DFT results

PBEsol gives HfTiNbN3 [I4mm] a lattice parameter a of 3.093 Å and a unit-cell edge length c of 13.17 Å.
PBE gives the ordered MgS₀.₅Se₀.₂₅Te₀.₂₅ (112̄0) surface [P3m1] (10.5 Å film) an electron affinity (EA) of 3.36 eV.
PBE+D3(BJ) gives a sheet of Bi3SbSe3Te3 [Pm] (1 layer) a cleaving energy of 0.42 J m⁻².
rev-vdW-DF2 predicts that Sb substituting for Ta in TaWS3Te [P3m1] (1 in 4) has a substitutional energy of 4.22 eV.
rev-vdW-DF2 predicts that Fe incorporated on the Pt sublattice in Pt₃TeSe₅ [P31m] (1 in 9) has a substitutional energy of 0.34 eV.
PBE gives an ultrathin sheet of MnPTe₃ a work function φ of 4.47 eV.
HSE06 predicts that an ultrathin sheet of GeSb₂Se₂Te₂ [R3m] (2 layers) (remark: doubtful) has an electron affinity (EA) of 4.53 eV.
As measured, MoSSe (P3m1) has an optical gap of 1.78 eV (film, 1 layer, 0 K, photoluminescence of the neutral exciton). r2SCAN+D3(BJ)-ATM predicts that a sheet of MoSSe [Pnma] (2 layers) has a computed band gap Eg of 1.33 eV.
PBEsol gives an ultrathin sheet of BiSbSeTe₂ (remark: doubtful) an electron affinity (EA) of 4.66 eV.
r²SCAN gives MoAl₂ [P4/mmm] (under +0.75% of biaxial strain in the (001) plane) a density of states within about 0.4 eV of the Fermi energy of 0.420 states/eV per atom.
Experimentally, HfTiO4 (Pbcn) has a density of 7.21 g/cm³. PBE predicts that HfTiO4 [I-4m2] has a lattice parameter a of 3.911 Å, a unit-cell edge length c of 10.15 Å, a density of 6.213 g/cm3, an average nearest-neighbor distance of 1.997 Å and a minimum atomic pair distance r_min of 1.989 Å.
LDA gives ZnGeHfSnO₆ [R3] a CBM effective mass of 0.64 mₑ.
PBEsol gives the (110) surface of TiGeSi [F222] (6.3 Å film) a work function φ of 4.66 eV.
HSEsol gives the (11-20) surface of CdPbSeTe [P3m1] (11.6 Å film) an ionization potential of 5.26 eV.
When bulk AlN (2H, P63mc) is measured, the band gap is 6.2 eV (300 K). PBEsol predicts that the 2H-AlN (101̄0) surface (10.8 Å film) has a computed band gap Eg of 2.69 eV.
vdW-DF2 predicts that the Hf₂TiN₃ (001) surface [Immm] (18.7 Å film) has a density of states within about 0.2 eV of the Fermi energy of 0.517 states/eV per atom.
MACE-MPA-0 (machine-learned potential) gives Zr₃WCo₂Si₃ [Amm2] a K0 of 191 GPa.
PBE predicts that the MoGeSi (110) surface [I4mm] (9.3 Å film) has a γ_surf of 1.88 J m⁻².
When SnO (P4/nmm) is measured, the electron affinity is 3.8 eV (printed film about 4 nm thick, UPS). PBEsol predicts that a sheet of alpha-SnO [P4/nmm] (4 layers) has an electron affinity (EA) of 4.05 eV.
PBE predicts that a neutral missing Zr atom in ordered Zr₀.₅Ti₀.₅AlSb [F222] (36-atom cell, from the pure elements) has a defect formation enthalpy ΔHf of 2.83 eV.
Experiment gives TiO2 (rutile, P42/mnm) a mean surface energy of 2.2 J/m² (calorimetry). PBE predicts that the rutile TiO₂ (001) surface (4.4 Å film) has a γ_surf of 1.88 J m⁻².
PET-OMat-S (machine-learned potential) predicts that Sc incorporated on the Zr sublattice in ZrCoNiSi₂ [I4̄m2] (1 in 5) has a substitutional energy of 0.13 eV.
PBE gives C substituting for Ge (site 1 of 3) in PbSi4Ge5 [I-4m2] (1 in 25) a density of states within about 0.4 eV of the Fermi energy of 0.140 states/eV per atom.
MACE-MPA-0 (machine-learned potential) predicts that Sn substituting for Sb (next to 1 Ga and 3 In) in Ga2InAsSb2 [P3m1] (1 in 8) has a substitutional energy of 0.50 eV.
In experiments on bulk AlSb (sphalerite, F-43m), the band gap is 1.6 eV (298 K). r²SCAN predicts that the B3 AlSb (110) surface (13.2 Å film) has a computed band gap Eg of 0.97 eV.
r²SCAN gives a neutral C-on-Si antisite (next to 4 Ge) in Si₂CGe [P3m1] (32-atom cell) (remark: doubtful) a density of states within about 0.4 eV of the Fermi energy of 0.141 states/eV per atom.
PBEsol gives Ti incorporated on the Hf sublattice in HfZr₃CN₃ [Amm2] (1 in 4) a density of states within about 0.4 eV of the Fermi energy of 0.287 states/eV per atom.
PBEsol gives the (100) surface of Rb5Sr2Bi3 [I4/mmm] (8.8 Å film) an average nearest-neighbor distance of 3.557 Å, a film thickness t from the outermost nuclear positions of 7.050 Å and a minimum atomic pair distance r_min of 3.296 Å.
LDA predicts that delta-WN has a computed band gap Eg of 0.00 eV.
PBEsol gives Mn incorporated on the Fe sublattice (14-fold site) in Fe₆Al₂C [P4/mmm] (1 in 24) a density of states within about 0.4 eV of the Fermi energy of 0.836 states/eV per atom, a spin polarization near the Fermi level of -39.42 %, a M_tot per cell of 39.57 μB and a maximum spin magnetic moment on a single atom of 2.214 μB.
PBEsol gives the (010) surface of Zr2Ti2VN5 [Imm2] (4.4 Å film) a γ_surf of 1.42 J m⁻².
PBE predicts that an ultrathin sheet of ordered In₀.₅Ga₀.₅Se₀.₇₅Te₀.₂₅ (remark: doubtful) has an electron affinity (EA) of 3.87 eV.